Simulation summary

CoFe in Imma
functional: MACE-MPA-0 (machine-learned potential)
cell volume per atom: 11.6 Å³ per atom
observed: CoFe (Pm-3m): volume 11.66 Å³/atom (diffraction)

14H-SiC, under uniaxial strain of +0.8% in the [1-100] direction
functional: DFT-r2SCAN
calculated minimum direct energy gap: 3.309 eV
observed: unstrained SiC (cubic, F-43m): smallest direct gap 6.0 eV (300 K)

HfRu2TiO8 in P4mm
functional: SevenNet-l3i5 (machine-learned potential)
E_form: -1.90 eV atom⁻¹

In2GaP3 in P3m1, cell parameters taken from In2GaAs3
functional: rSCAN
calculated minimum direct energy gap: 0.371 eV

HfSnS4, atomically thin sheet
functional: DFT-PBE
average nearest-neighbor distance ⟨d_NN⟩: 2.562 Å
thickness d from the bottommost to the topmost atom: 2.927 Å
length of lattice vector a: 3.659 Å
lattice parameter b: 6.433 Å
average Hf-site bond length (6 nearest neighbors): 2.568 Å

Ge2SSe in P4/mmm
functional: revTPSS
cell volume per atom: 20.5 Å³ per atom

SiGe in P63/mmc
functional: GFN1-xTB (tight binding)
near-Fermi-level density of states (DOS, window half-width ≈ 0.2 eV): 0.495 states/eV per atom
Fermi velocity averaged over the Fermi surface: 6.307 10⁵ m/s
total-energy difference E − E_Cm: 385.5 meV/atom

Sr2CuWO6 in I4/m, at 10 GPa
functional: DFT-PBE
near-Fermi-level density of states (DOS, window half-width ≈ 0.2 eV): 0.130 states/eV per atom
spin polarisation in the vicinity of the Fermi level: -92.71 %
maximum site-projected spin moment: 0.625 Bohr magnetons
observed: Sr2CuWO6 (I4/m) at ambient pressure: ordered moment 0.57 μB (for Cu, 3 K, high-flux neutron powder diffraction)